Simulation summary

The (110) surface of FeSi2 (Fm-3m) (3.8 Å film) was studied in DFT-LDA (remark: doubtful), where its work function equals 4.76 eV. As measured, FeSi2 (Cmce) has a work function of 4.7 eV (film, ultraviolet photoelectron spectroscopy).
The (10-10) facet of SrPd$_{2}$In (P6$_{3}$/mmc) (7.9 Å thick film) was studied in DFT (PBEsol), where its work function equals 3.37 eV.
The (100) facet of MnAl (Pmma) (14.9 Å thick film) was studied in DFT (r2SCAN) (remark: doubtful), where its work function equals 4.63 eV.
The (10-10) facet of FeCo$_{8}$Ni$_{3}$ (P-31m) (11.1 Å thick film) was studied in DFT (PBEsol), where its work function equals 4.57 eV.
Within DFT (r2SCAN), the (101) facet of Co$_{4}$PdAl$_{5}$ (P4/mmm) (11.0 Å thick film) is found to have a work function of 4.17 eV.
The neutral point defect V$_\text{Zn}$ in a sheet of YZnPS (calculated in a cell of 32 atoms) was studied in hybrid DFT (HSE06) (remark: doubtful), where its work function equals 7.06 eV.
The (001) facet of HfTiCu (P4/nmm) (10.6 Å thick film) was studied in DFT (r2SCAN), where its work function equals 4.06 eV.
The (010) facet of CoPS (Pmn2$_{1}$) (13.1 Å thick film) was studied in r2SCAN+rVV10 (remark: doubtful), where its work function equals 5.20 eV.
Within DFT (PBEsol), the (010) facet of Mg$_{2}$Pt$_{3}$Al (Cmmm) (12.3 Å thick film) is found to have a work function of 4.58 eV.
A (100) surface slab of Fe$_{10}$Si (≈10-Å-thick layer) was studied in optPBE-vdW, where its work function equals 4.28 eV.
Within MS1, the (001) facet of NbPtAu (Cmcm) (11.6 Å thick film) is found to have a work function of 4.88 eV.
The (110) facet of Zr$_{2}$Ni$_{2}$In (Cmmm) (11.3 Å thick film) was studied in DFT (PBEsol), where its work function equals 3.71 eV.